DFT results

ZrRuSi in No. 189 was studied in PET-MAD-S 1.6 (machine-learned potential), where its cell volume per atom equals 15.8 Å3/atom. In the lab, it shows a volume of 15.78 Å³/atom (diffraction).